Simulation summary

compound & space group & case & method & remark & computed band gap [eV] & experiment \\
\hline
tetragonal HfMnIr$_{2}$Co$_{2}$Al$_{2}$ & P$\bar{4}$m2 & - & PBEsol+DMFT & - & 0.0 & - \\
trigonal TiNi$_{2}$Si$_{6}$ & P$\bar{3}$m1 & -1% biaxial strain in the (0001) plane & DFT-HSE06 & - & 0.0 & - \\
TiSe2 & R-3m & - & DFT (LDA) & - & 0.0 & TiSe2 (1T, normal (undistorted) phase, P-3m1): band gap 0.08 eV (single crystal, ARPES) \\
monoclinic Hf$_{2}$O$_{3}$ (hafnium sesquioxide) & C2/m & - & HSE12 & - & 0.0 & - \\
rhombohedral IrAlF$_{6}$ & R$\bar{3}$ & - & DSH & - & 7.5 & - \\
Hf3ZrPd4Ge4 & Pm & - & AM05 & - & 0.0 & - \\
tetragonal VIr & P4/mmm & on the lattice of VCu & DFT (LDA) & - & 0.0 & - \\
triclinic Mg$_{3}$Zn$_{3}$S$_{5}$Se & P1 & -2.4% uniaxial strain along [100] & DFT-HSE06 & - & 3.6 & - \\
trigonal CoNiW$_{2}$P$_{4}$ & P$\bar{3}$m1 & +3% shear strain between [0001] and [1-100] & DFT-PBEsol & - & 0.0 & - \\
hexagonal ZrSSe & P6$_{3}$mc & - & DFT-HSE06 & - & 1.4 & ZrSSe (P-3m1): band gap 1.46 eV (single crystal, n-type, approximate) \\
monoclinic NaHSe (sodium hydrogen selenide) & P2$_{1}$/m & - & DFT-r2SCAN & - & 3.2 & - \\
monoclinic Mg$_{2}$SbN$_{3}$ & C2/c & - & DFT-HSE06 & - & 2.7 & - \\
tetragonal CrRh$_{2}$Pb & I4/mmm & +2% biaxial strain in the (001) plane & DFT (LDA) & - & 0.0 & - \\
EuCu & P63/mmc & - & DFT-HSE06 & - & 0.0 & - \\
rhombohedral In$_{5}$GaAlN$_{7}$ & R3m & -0.5% uniaxial strain along [0001] & DFT-HSE06 & - & 1.7 & - \\
tetragonal CsRbIrCl$_{4}$Br$_{2}$ & I$\bar{4}$m2 & +3.6% biaxial strain in the (001) plane & GAM & - & 0.0 & - \\
triclinic C$_{6}$H$_{12}$Se$_{2}$ & P$\bar{1}$ & at 0.5 GPa & HSE06+D3 & - & 2.7 & - \\
trigonal TiSn$_{3}$S$_{8}$ & P3m1 & - & DFT (LDA) & - & 0.5 & - \\
tetragonal Cr$_{8}$Al & I4/mmm & +1% uniaxial strain along [001] & BEEF-vdW & - & 0.0 & - \\
tetragonal Zr$_{2}$FeCo & P4/mmm & - & SCAN & - & 0.0 & - \\
Ag6Ge2O7 & P21 & - & DFT-HSE06 & - & 1.2 & - \\
hexagonal In$_{4}$SnC$_{2}$Se & P$\bar{6}$m2 & - & WC & - & 0.0 & - \\
rhombohedral Mg$_{3}$SnSe$_{2}$Te$_{2}$ & R3m & +2.4% biaxial strain in the (11-20) plane & DFT-PBEsol & - & 0.3 & - \\
rhombohedral Mn$_{2}$CrTiS$_{6}$ & R3 & - & HISS & not the ground state & 0.0 & - \\
orthorhombic CoB (cobalt monoboride) & Pnma & - & DFT (LDA) & - & 0.0 & band gap 0 eV (a metal, no gap) \\
monoclinic Sr$_{5}$BiPO$_{2}$ & Cm & on the lattice of Ba5BiPO2 & DFT-PBEsol & - & 0.6 & - \\
tetragonal Ba$_{2}$AgCu$_{4}$Sb$_{3}$ & P$\bar{4}$m2 & - & DFT-HSE06 & - & 0.0 & - \\
orthorhombic HgZn$_{2}$SeTe$_{2}$ & C222 & - & optB88-vdW & - & 0.0 & - \\
monoclinic As$_{2}$S$_{3}$ (arsenic trisulfide) & P2$_{1}$/m & - & HSE06+D3(BJ) & - & 1.2 & As2S3 (orpiment, P21/c): band gap 2.6 eV (approximate) \\
Ti4MoWSe2Te10 & Cm & -3% uniaxial strain along [010] & r2SCAN+rVV10 & - & 0.0 & - \\
tetragonal Mg$_{2}$SnSiN$_{4}$ & I$\bar{4}$ & -4.5% biaxial strain in the (001) plane, other dimensions held & DFT-HSE06 & - & 4.1 & - \\
orthorhombic Se (selenium) & C222$_{1}$ & -1% uniaxial strain along [010] & HSE12 & - & 1.9 & unstrained Se (hexagonal selenium, P3121): band gap 1.8 eV (quoted experimental value) \\